Calculated properties

formula & symmetry & system & theory & remark & result & experimental value \\
\hline
ordered MgTe0.25Se0.75 & P-43m & - & r2SCAN & - & lattice parameter a 6.068 Å & - \\
Si2CGe & P-4m2 & As substituting for Ge, 1 in 8 & PBE & - & near-Fermi-level density of states (DOS, window half-width ≈ 0.4 eV) 0.166 states/eV per atom & - \\
Ga2SeS & P3m1 & Br substituting for S (site 4 of 4), 1 in 12 & LDA & doubtful & cell spin magnetic moment 0.444 μ_B; largest local magnetic moment (spin contribution) 0.030 μ_B & - \\
InAlO3(1 0 0) surface & C2/m & t_film = 6.3 Å & PBE & - & CBM depth below vacuum 4.14 eV & - \\
CaZrTe3 & Pnma & - & HSE06 & - & theoretical band gap Eg 0.45 eV & - \\
InAl5N6 & C2/m & - & BLYP & doubtful & orientationally averaged effective hole mass (harmonic average) 1.129 m0 & - \\
ordered Cd0.5Mg0.5Cl2 & I-4 & In(Cd) center, 1/5 substitution & PBEsol & - & cell spin magnetic moment 1 μ_B; largest local magnetic moment (spin contribution) 0.240 μ_B & - \\
Co2RhIr & Pmm2 & - & PBE & - & ΔHf 0.03 eV/atom & - \\
Fe4MnPdPt2Ni8 & Fmm2 & - & LDA & - & magnetization M 1.30 μB per atom & - \\
Hf2ZrTiO8 & P-42m & Ti(Hf)⁰ center, 24-site supercell & revPBE & - & theoretical largest spacing between adjacent energy levels near the Fermi level 2.668 eV; theoretical ε(lowest unoccupied) − ε(highest occupied) 2.668 eV & - \\
RhCo & P63/mmc & - & MACE-MPA-0 (machine-learned potential) & - & stiffness matrix element C44 92.78 GPa; Voigt-Reuss-Hill Poisson ratio ν_VRH 0.281; polycrystalline P-wave velocity 6.011 km s⁻¹; isotropic aggregate VS 3.317 km s⁻¹; θD from the mean sound velocity 468.9 K & - \\
Al5InAs5P & Cm & - & PBE & - & bulk modulus B 66 GPa & - \\
SnPb5O8 & P42212 & - & PBEsol & - & ΔHf -1.23 eV/atom & - \\
AuCu3Sn4 & C2 & V(Cu)⁰ center (site 2 of 3), 32-atom simulation cell, with respect to the elemental phases & LDA & - & defect formation energy 0.47 eV & - \\
gamma-silicon nitride & Fd-3m & C(N) center, C doping level: 12.5% & GFN1-xTB (tight binding) & - & theoretical largest spacing between adjacent energy levels near the Fermi level 3.953 eV; theoretical ε(lowest unoccupied) − ε(highest occupied) 0.000 eV & undoped Si3N4 (Fd-3m): band gap 4.85 eV (powder, soft X-ray emission and absorption) \\
PtNiSi2 & P4mm & - & WC & - & near-Fermi-level density of states (DOS, window half-width ≈ 0.4 eV) 0.255 states/eV per atom & - \\
SnCuO2 & P4mm & - & PBE+D3(BJ) & - & volume 15.3 Å3/atom & - \\
WGeSi & C2/m & As(Ge) center, 1/12 substitution & r2SCAN & - & substitutional energy 0.39 eV & - \\
NaLaZr2O6 & Imm2 & N(O) center (site 2 of 3), 1/18 substitution & r2SCAN & - & substitutional energy 5.36 eV & - \\
FeB-type TiSi & Pnma & (100) surface, 9.8 Å film & r2SCAN+rVV10 & - & electron work function 2.99 eV & - \\
Ti2TaPd3Ge3 & Amm2 & - & r2SCAN & - & ΔHf -0.60 eV/atom & - \\
In2S3 & R-3c & (0001) surface, 11.7 Å film & PBE0@PBE & - & theoretical band gap Eg 2.38 eV & bulk In2S3 (β, I41/amd): band gap 2.1 eV (indirect) \\
RhCo2 & P-3m1 & - & RPBE & - & magnetization M 1.39 μB per atom & - \\
CdZnTe2 & I-42d & (110) surface, 6.7 Å film & PBEsol & - & valence band maximum below the vacuum level 5.25 eV & - \\
Cu & Fm-3m & (110) surface, 6.3 Å film & PBEsol & - & mean nearest-neighbour distance 2.454 Å; film thickness (nucleus to nucleus) 4.883 Å; shortest interatomic distance d_min 2.441 Å & - \\
Ti2NP(11-20) surface & R-3m & t_film = 7.9 Å & PBE & - & specific surface energy 1.66 J m-2 & - \\
KSn2SiP3 & Pmc21 & - & PBE & - & effective mass of electrons 0.46 m0 & - \\
ordered CdS0.5Se0.5 & P-4m2 & - & r2SCAN & - & lattice parameter a 4.247 Å; cell length c 6.003 Å & - \\
HfTiN & Cmmm & - & r2SCAN & - & near-Fermi-level density of states (DOS, window half-width ≈ 0.4 eV) 0.443 states/eV per atom & - \\
Hf2ZrS6 & C2/m & freestanding sheet, N = 2 layers & PBE+D3(BJ) & - & CBM depth below vacuum 5.28 eV & - \\
Sc3Al2InN6 & Cm & - & MS2 & doubtful: it includes the strain energy of another functional's geometry & ΔHf -1.30 eV/atom & - \\
ordered Mg0.5Zn0.5O(11-20) surface & P3m1 & t_film = 6.5 Å & HSE06 & - & CBM depth below vacuum 2.98 eV & - \\